DFT results

[rev-vdW-DF2] MgTe (magnesium telluride) (R-3m, No. 166), [11-20] axis strained by -3%, remaining dimensions unchanged: calculated E_g (direct) = 2.132 eV [expt.: unstrained MgTe (F-43m): band gap = 3.6 eV]
[LDA+SOC] ScZrNiZn (P4mm): DOS near E_F (about ±0.4 eV) = 0.904 states/eV per atom
[HSE06] L10 NbIr, -1% [100] uniaxial strain: lowest optical-branch frequency at the BZ center (negative for an imaginary mode) = 151.2 cm^-1
[SCAN+rVV10] LaPd4Zn (Cmmm, No. 65): E_f = -0.75 eV/atom